DFT results

| Crystal | Symmetry | System | Theory | Mean atomic volume [A^3/atom] | expt. |
|---|---|---|---|---|---|
| tetragonal MoHf7Ba16O32 | P4/mmm, #123 | - | PBE0 | 16.6 | - |
| monoclinic InCd2AgS4 | Cm, #8 | - | r2SCAN | 25.0 | - |
| orthorhombic CoMoB | Pnma, #62 | - | r2SCAN+rVV10 | 10.0 | volume 10.26 Å³/atom (diffraction) |
| Gd7BiNb8O32 | C2 | - | r2SCAN | 12.8 | - |
| tetragonal BiIn2La | P4/mmm, #123 | - | PBEsol | 27.5 | - |
| SrMg4Pd2 | P42/mnm | - | r2SCAN | 21.9 | - |
| tetragonal Cu4Pd | P42/m, #84 | - | r2SCAN | 12.2 | volume 12.44 Å³/atom (diffraction) |
| orthorhombic-I zirconia | Pbca, #61 | - | r2SCAN0 | 11.1 | ZrO2 (P21/c): volume 11.88 Å³/atom (diffraction) |
| orthorhombic Zn3AuSr4 | Pmm2, #25 | - | r2SCAN | 30.9 | - |
| monoclinic BeRh31Mg32Si32 | Cm, #8 | spin polarization neglected | r2SCAN | 15.3 | - |
| cubic BiGa8As7 | F-43m, #216 | - | HSE06 | 24.0 | - |
| LaCuZn3 | Cmcm | - | r2SCAN+rVV10 | 18.5 | - |